Hf3TaS3Se5, isolated sheet by DFT (LDA) (remark: doubtful) -> density of states within about 0.4 eV of the Fermi level 0.261 states/eV per atom
SnGe2N4 [P21/m] by revPBE (remark: doubtful: it includes the strain energy of another functional's geometry) -> energy of mixing from Sn3N4 and Ge3N4 in the P63/m structure 31.63 meV/atom
ordered MoSe1.25S0.75 [P1], neutral Se on the S site (site 1 of 3), 24-atom cell, chemical potentials of the pure elements by PBE+D3(BJ) (remark: doubtful: it relaxed to a cell whose proportions differ from the given one's by over 8%) -> formation energy 0.50 eV
zinc-blende gallium antimonide by DFT (PBE) -> shear modulus (Hill average) 27.79 GPa, Young's modulus (Hill average) 69.37 GPa, elastic constant C11 72.89 GPa, elastic constant C12 32.33 GPa, elastic constant C44 34.33 GPa, Poisson's ratio (Hill average) 0.248 [experiment: shear modulus 34.2 GPa (isotropic average of measured elastic constants), Young's modulus 88 GPa (zincblende, isotropic polycrystal average), C11 88.5 GPa (ZnS type, single crystal, adiabatic), C12 40.23 GPa (cubic), C44 43.24 GPa (single crystal, 293 K, ultrasonic), Poisson's ratio 0.3 (sphalerite)]
NiCuAl2 [Imm2] by DFT (PBEsol) -> density of states within about 0.2 eV of the Fermi level 0.375 states/eV per atom, mean Fermi velocity 6.790 10⁵ m/s
TaVN2 [P-6m2] by SevenNet-0 (machine-learned potential) -> bulk modulus 365 GPa
ordered BaSe0.75S0.25 [Pm-3m] by DFT (PBE) -> hole mass (harmonic mean over directions) 0.513 m_e, shear modulus (Hill average) 21.91 GPa, Young's modulus (Hill average) 54.95 GPa, highest zone-centre vibration of the computed cell 128.1 cm⁻¹, energy of mixing from BaS and BaSe in the Fm-3m structure 9.043 meV/atom, Poisson's ratio (Hill average) 0.254
HfZr2CN2 [P3m1], P substituting for N (next to 3 Hf and 3 Zr), doped with 25% phosphorus by DFT (PBE) -> density of states within about 0.4 eV of the Fermi level 0.287 states/eV per atom
potassium hydrosulfide (KHS) [P21/m] by DFT (r2SCAN) (remark: doubtful: it includes the strain energy of another functional's geometry) -> formation energy -0.91 eV/atom [experiment: KHS (R-3m): formation enthalpy -264 kJ/mol]
Au2PTe3I2 [Pm] by DFT (LDA) (remark: doubtful: it includes the strain energy of another functional's geometry) -> energy of mixing from AuTe2I and AuP2I in the Pmma structure 17.45 meV/atom
ordered Ta1.5Nb0.5O5 [P1] by DFT (r2SCAN) (remark: doubtful) -> electron effective mass 2.43 m_e
rock-salt tin telluride, (001) facet, 9.4 Å thick film by rSCAN -> ionization potential 4.15 eV